Calculated properties

Task: estimate the SCAN result for a neutral native aluminum interstitial in monoclinic Al<sub>3</sub>Ga<sub>2</sub>Sb<sub>4</sub>As [Cm] (30-atom simulation cell, with respect to the elemental phases) (remark: doubtful: it includes the strain energy of another functional's geometry).
Answer: E<sub>f</sub> 1.51 eV

Q: What does DFT-PBE give for rhombohedral GeSnC<sub>2</sub>(11-20) surface [R3m] (d<sub>slab</sub> = 6.8 Å)?
A: The average nearest-neighbor distance is 1.771 Å, the slab thickness between the outermost nuclei is 5.849 Å and the minimum nearest-neighbour distance is 1.313 Å.

Q: What does MS2 give for the (110) orthorhombic Bi1 Nb1 Te4 surface [Imma, No. 74] (t$_{film}$ = 5.7 Å)?
A: The conduction band minimum below the vacuum level is 4.59 eV.

Q: What does PET-MAD-S 1.6 (machine-learned potential) give for orthorhombic ZnMgHF<sub>3</sub> [Cmcm] (remark: without LO-TO splitting)?
A: The highest phonon wavenumber at q = 0 (without LO–TO splitting) is 1625 cm-1.

Q: What does HSE06@PBE give for a neutral Te vacancy (site 3 of 7) in GeBiSb3Te7 [P3m1] (36-atom cell)?
A: The calculated max. energy gap near E<sub>F</sub> is 0.220 eV and the calculated energy gap between occupied and unoccupied states is 0.220 eV.

Task: estimate the DFT-PBE result for a free-standing 2D crystal of monoclinic BiSnSbTe<sub>4</sub> [P2<sub>1</sub>/m] (2L).
Answer: conduction band minimum below the vacuum level 4.34 eV

Task: estimate the LDA (VWN) result for a free-standing 2D crystal of rhombohedral YCl [R-3m] (3L).
Answer: DOS at the Fermi level 1.951 states/eV per atom

Q: What does DFT-PBE give for tetragonal Li<sub>2</sub>ClBr [P4/mmm]?
A: The calculated electronic band gap is 5.47 eV.

Task: estimate the DFT-PBE result for monoclinic B<sub>12</sub>GeC<sub>2</sub> [Cm].
Answer: calculated electronic band gap 2.30 eV

Q: What does PBE+D3(BJ) give for Sn2S2SeTe [P3m1]?
A: The length of lattice vector a is 3.796 Å and the c is 24.15 Å.

Task: estimate the DFT (LDA) result for carbon substituting for nitrogen (site 1 of 4) in monoclinic GeSi<sub>2</sub>N<sub>4</sub> [P2<sub>1</sub>/m] (C doping level: 12.5%) (remark: doubtful).
Answer: net spin magnetisation per cell 0.111 Bohr magnetons and highest spin moment of any atom 0.047 Bohr magnetons

Task: estimate the DFT-PBE result for monoclinic AlSc<sub>4</sub>YN<sub>6</sub> [Pm] (remark: doubtful: the gap is so narrow that the bands may be inverted).
Answer: harmonic average of the effective mass of holes over crystal directions 0.414 m0

Q: What does r²SCAN+rVV10 give for TiNb2Al9 [C2/m]?
A: The N(E) within ~0.4 eV of E<sub>F</sub> is 0.257 states/eV per atom.

Q: What does PBE+D3(BJ) give for rhombohedral Al<sub>2</sub>PAs(11-20) surface [R3m] (d<sub>slab</sub> = 4.0 Å) (remark: doubtful: it includes the strain energy of another functional's geometry)?
A: The E<sub>surf</sub> is 0.84 J m⁻².

Task: estimate the DFT-PBEsol result for YHoN2 [P4/mmm].
Answer: mass density 8.305 g/cm^3, average nearest-neighbor distance 2.414 Å, average distance between Ho and its 6 nearest neighbours 2.415 Å and average distance between Y and its 6 nearest neighbours 2.415 Å

Task: estimate the DFT-r2SCAN result for a neutral Sb-on-Li antisite in LiSb [P4/mmm] (32-atom cell) (remark: doubtful).
Answer: N(E) within ~0.4 eV of E<sub>F</sub> 0.301 states/eV per atom

Task: estimate the DFT-PBEsol result for chlorine substituting for sulfur (site 5 of 6) in trigonal W<sub>2</sub>S<sub>3</sub>Se [P3m1] (Cl doping level: 16.7%).
Answer: calculated energy gap between occupied and unoccupied states 0.000 eV

Q: What does PBE0@PBE give for delta-GaSe [P6<sub>3</sub>mc]?
A: The calculated electronic band gap is 2.16 eV.
When GaSe (P63mc) is measured, the band gap is 3.5 eV (film, 1 layer, 77 K, scanning tunnelling spectroscopy).

Task: estimate the PBE+D3(BJ) result for a free-standing 2D crystal of rhombohedral ZrSSe [R3m] (3L) (remark: doubtful).
Answer: VBM depth below vacuum 5.83 eV

Task: estimate the DFT-HSE06 result for a free-standing 2D crystal of monoclinic PtSnS<sub>4</sub> [P2/m] (2L).
Answer: conduction band minimum below the vacuum level 4.61 eV

Q: What does DFT-PBEsol give for epsilon-Ti<sub>2</sub>N [P4<sub>2</sub>/mnm] (remark: doubtful: it includes the strain energy of another functional's geometry)?
A: The E<sub>form</sub> is -1.62 eV per atom.
As measured, it has a formation enthalpy of -397.4 kJ/mol (handbook value quoted as experimental).

Q: What does DFT-PBEsol give for orthorhombic CoMnF<sub>4</sub> [Cmmm] (remark: not the ground state)?
A: The Hill-averaged shear modulus G<sub>H</sub> is 29.79 GPa, the polycrystalline Young's modulus (Hill) is 81.43 GPa and the highest spin moment of any atom is 4.161 Bohr magnetons.

Q: What does optB88-vdW give for a sheet of GeSb2S2Te2 [R3m] (1 layer) (remark: doubtful)?
A: The VBM depth below vacuum is 4.33 eV.

Task: estimate the DFT-PBE result for orthorhombic TiHf<sub>3</sub>O<sub>8</sub>(010) surface [Immm] (d<sub>slab</sub> = 10.1 Å) (remark: doubtful: it includes the strain energy of another functional's geometry).
Answer: E<sub>surf</sub> 1.03 J m⁻²